Computed values

WC run on ScInN2 [P4/mmm], +2.25% shear strain between [100] and [001] finished: energy relative to the unstrained cell = 2.443 meV/atom, shear stress = 2.904 GPa
DFT (LDA) run on manganese phosphorus trisulfide [C2/m, monoclinic], +1.6% biaxial strain in (001), no Poisson relaxation finished: largest spin moment on one atom = 4.201 μB [expt.: unstrained MnPS3 (C2/m): ordered moment = 4.43 μB (for Mn, by neutron diffraction)]
SCAN run on HfGeTi2O8 [Pmm2, orthorhombic], -3% biaxial strain in (001), no Poisson relaxation finished: hole mass (harmonic mean over directions) = 2.071 m_e
DFT-PBEsol run on HfV3O8 [Pmmm, orthorhombic], +4.5% biaxial strain in (001), no Poisson relaxation finished: net moment = 0.25 μB per atom
PET-MAD-S 1.6 (machine-learned potential) run on Lu3InN4 [C2/c] finished: shear modulus (Hill average) = 124.8 GPa, Young's modulus (Hill average) = 299.4 GPa, highest zone-centre vibration of the computed cell = 590.3 cm⁻¹, energy relative to the C2/m order with 42% unlike pairs = 0.433 meV/atom
DFT-PBE run on KSrCO3F [P-6m2, hexagonal], biaxially strained by +2% in the (0001) plane finished: lattice constant a = 5.434 Å, lattice constant c = 4.732 Å, density = 2.823 g/cm³, mean distance to the nearest neighbour = 1.849 Å, shortest distance from Sr to its first shell of neighbours = 2.366 Å, longest distance from Sr to its first shell of neighbours = 2.730 Å [expt.: unstrained KSrCO3F (P-6m2): a = 5.26, c = 4.696 Å]
DFT-PBEsol run on MnFeAs [P-62m, hexagonal] (remark: doubtful) finished: density of states within about 0.2 eV of the Fermi level = 0.489 states/eV per atom, spin polarisation near the Fermi level = -34.87 %
DFT-PBEsol run on Pb2ZrTiO6 [R3m] finished: volume = 13.3 Å³ per atom